{"formula": "ZnSn2GeO4", "sg": "Cm", "case": "at 4 GPa", "xc": "rev-vdW-DF2", "a-axis lattice constant [Å]": 4.847, "b-axis lattice constant [Å]": 4.457, "lattice parameter c [Å]": 10.67, "mass per unit volume [g cm⁻³]": 6.444, "mean NN distance [Å]": 2.020, "shortest bond length from Sn to its first coordination sphere [Å]": 2.091}
{"formula": "SnGeO3", "sg": "C2/m", "case": "+1.5% isotropic strain within the (001) plane", "xc": "r2SCAN+rVV10", "hole effective mass (harmonic mean over directions) [m_0]": 0.468, "energy relative to the unstrained structure [meV atom⁻¹]": 3.088, "mean in-plane normal stress in the tension-positive convention [GPa]": 2.744}
{"formula": "ReMoWO9", "sg": "P3m1", "xc": "PBE", "N(E) within ~0.4 eV of EF [states/eV per atom]": 0.142}
{"formula": "Fe3GaP", "sg": "Pm-3m", "xc": "PBEsol", "formation energy [eV/atom]": 0.2}
{"formula": "Mg3CuCl8", "case": "sheet, -0.8% in-plane biaxial strain", "xc": "SevenNet-l3i5 (machine-learned potential)", "energy relative to the unstrained structure [meV atom⁻¹]": 0.706, "average in-plane stress (tensile positive) [N/m]": -0.378}
{"formula": "BaCaZr2O6", "sg": "Imm2", "case": "cell parameters taken from BaCaTi2O6", "xc": "PBEsol", "calculated Eg [eV]": 3.8}
{"formula": "Al3P2As", "sg": "Imm2", "case": "-1% uniaxial strain along [001]", "xc": "GFN1-xTB (tight binding)", "energy relative to the unstrained structure [meV atom⁻¹]": 0.408, "uniaxial stress (+ tensile, − compressive) [GPa]": -0.611}
{"formula": "B8 FeO", "case": "uniaxial strain ε = +4.5% along [11-20]", "xc": "r2SCAN", "calculated Eg [eV]": 0.0}
{"formula": "HfZrO4", "sg": "Cmmm", "case": "+1.5% biaxial strain in the (001) plane, other dimensions held", "xc": "HSE06", "calculated Eg [eV]": 5.1}
{"formula": "Ag3Ga3Sn2", "sg": "Pmm2", "case": "at a pressure of 0.5 GPa", "xc": "PBE", "atomic volume [Å³ per atom]": 21}
{"formula": "GaAl2As3", "sg": "P3m1", "case": "+0.5% isotropic strain within the (0001) plane", "xc": "PBEsol", "remark": "without LO-TO splitting", "ω_max(Γ) [cm^-1]": 367}
{"formula": "Ru3NiSi4", "sg": "Pm", "xc": "PBEsol", "shortest bond length from Ru to its first coordination sphere [Å]": 2.377, "maximum distance from Ru to its first-shell neighbors [Å]": 2.480}
{"formula": "Ga2SiO5", "sg": "Pnnm", "case": "+1% isotropic strain within the (010) plane", "xc": "PBE", "atomic volume [Å³ per atom]": 12}
{"formula": "Zn2STe", "sg": "P63mc", "xc": "Stillinger-Weber (force field)", "lowest zone-center optical phonon frequency (negative if imaginary) [cm^-1]": 48.08}
{"formula": "Na3Li3Sb2", "sg": "P3m1", "xc": "RPBE", "electron band mass [m_0]": 0.12}
{"formula": "LiBiO3", "sg": "R-3", "xc": "revPBE", "lowest zone-center optical phonon frequency (negative if imaginary) [cm^-1]": 82.35}
{"formula": "ScGa3Al2N6", "sg": "P3m1", "case": "at a pressure of 8 GPa", "xc": "PBE", "a-axis lattice constant [Å]": 3.184, "lattice parameter c [Å]": 15.51, "mass per unit volume [g cm⁻³]": 4.784, "mean NN distance [Å]": 1.923, "shortest bond length from Ga to its first coordination sphere [Å]": 1.936, "maximum distance from Ga to its first-shell neighbors [Å]": 1.961}
{"formula": "Si-XII", "case": "uniaxial strain ε = -0.5% along [0001]", "xc": "Stillinger-Weber (force field)", "remark": "without LO-TO splitting", "ω_max(Γ) [cm^-1]": 538, "lab value": "unstrained Si (Fd-3m): highest zone-centre phonon = 523 cm⁻¹ (298 K, Raman scattering)"}
{"formula": "LaLuO3", "sg": "P21/m", "case": "+2.4% isotropic strain within the (100) plane", "xc": "HSE06@PBE", "calculated Eg [eV]": 5.7, "lab value": "LaLuO3 (Pnma): optical gap = 5.6 eV (at an unstated temperature, on a single crystal)"}
{"formula": "ZnHgCl4", "sg": "P-4m2", "xc": "PBEsol+D3(BJ)", "remark": "doubtful: it includes the strain energy of another functional's geometry", "formation energy [eV/atom]": -0.9}
{"formula": "orthorhombic TiNiSi", "sg": "Pnma", "case": "-2% biaxial strain in the (001) plane", "xc": "LDA", "atomic volume [Å³ per atom]": 12, "lab value": "unstrained TiNiSi (Pnma): volume = 13.19 Å³/atom (diffraction)"}
{"formula": "Ba2LaTaO6", "sg": "R-3", "xc": "r2SCAN", "atomic volume [Å³ per atom]": 16}
{"formula": "RbLaTi2S6", "sg": "P4/mmm", "xc": "AM05", "remark": "doubtful: it includes the strain energy of another functional's geometry", "formation energy [eV/atom]": -1.4}
{"formula": "LaWSb3", "sg": "Pbcm", "xc": "LDA", "remark": "doubtful: it includes the strain energy of another functional's geometry", "formation energy [eV/atom]": -0.4}